Computed values

Within PET-OMat-S (machine-learned potential), InNi5 (C2/m) is found to have a lowest optical-branch frequency at the BZ center (negative for an imaginary mode) of 103.3 1/cm.
SnPbZnMgS4 (P2/m) (+2.4% strain applied along the [010] axis) was studied in r2SCAN (remark: without LO-TO splitting), where its highest Γ-point phonon frequency equals 266 1/cm.
27R-SiC (R3m) (-1.6% biaxial strain in the (0001) plane) was studied in PBEsol, where its mean atomic volume equals 10.0 A^3/atom. Experimentally, unstrained SiC (27-layer polytype, R3m) has a volume of 10.34 Å³/atom (diffraction).
Within r2SCAN, 3R beta-CuCNS (R3m) is found to have a unit-cell edge length a of 3.788 Å, a c lattice constant of 16.38 Å, a mass density of 2.978 g/cc and a ⟨dNN⟩ of 1.469 Å. Experimentally, CuCNS (R3m) has a = 3.856, c = 16.453 Å (β, 3R, single crystal, X-ray diffraction). Experimentally, CuCNS (phase not stated) has a density of 2.85 g/cm³ (described as amorphous powder).
Within LDA, IBr (P21/c) (at 3 GPa) is found to have a theoretical VBM–CBM gap of 1.02 eV.
Within WC, Ga2AlP2As (I-4m2) is found to have an enthalpy of formation of -0.43 eV per atom.
Within LDA+U, rhombohedral FeBiO3 (R3c) ((0001) in-plane biaxial strain of -3%) is found to have a largest atomic spin magnetic moment of 4.082 Bohr magnetons. Experimentally, unstrained FeBiO3 (rhombohedrally distorted perovskite, R3c) has an ordered moment of 4.11 μB (single crystal, for Fe).
Within AM05, WVNbTi (F-43m) (at 6 GPa) is found to have a lowest optical-branch frequency at the BZ center (negative for an imaginary mode) of 181.1 1/cm.
Within LDA, ordered CuIn0.5Ga0.5O2 (C2/m) is found to have a theoretical Eg (direct) of 0.684 eV.
WVSe2Te2 (P3m1) was studied in r2SCAN, where its D(E) averaged from about 0.2 eV below to about 0.2 eV above EF equals 0.148 states/eV per atom, its spin polarization near the Fermi level equals 25.23 % and its largest atomic spin magnetic moment equals 1.149 Bohr magnetons.
Within PET-MAD-S 1.6 (machine-learned potential), GaIn5Sb6 (P31m) is found to have a lowest optical-branch frequency at the BZ center (negative for an imaginary mode) of 36.69 1/cm, an average κL at 300 K of 9.379 W m⁻¹ K⁻¹, a κ_lat ⊥ c at 300 K of 9.235 W m⁻¹ K⁻¹, a phonon thermal conductivity along the c-axis at 300 K of 9.666 W m⁻¹ K⁻¹ and a directionally averaged lattice thermal conductivity at 300 K without isotope scattering of 9.419 W m⁻¹ K⁻¹.
alpha-cristobalite GeO2 (P41212) (-1.5% biaxial strain in the (100) plane, other dimensions held) was studied in PBEsol, where its theoretical VBM–CBM gap equals 3.37 eV. In the lab, unstrained GeO2 (rutile, P42/mnm) shows a band gap of 4.68 eV.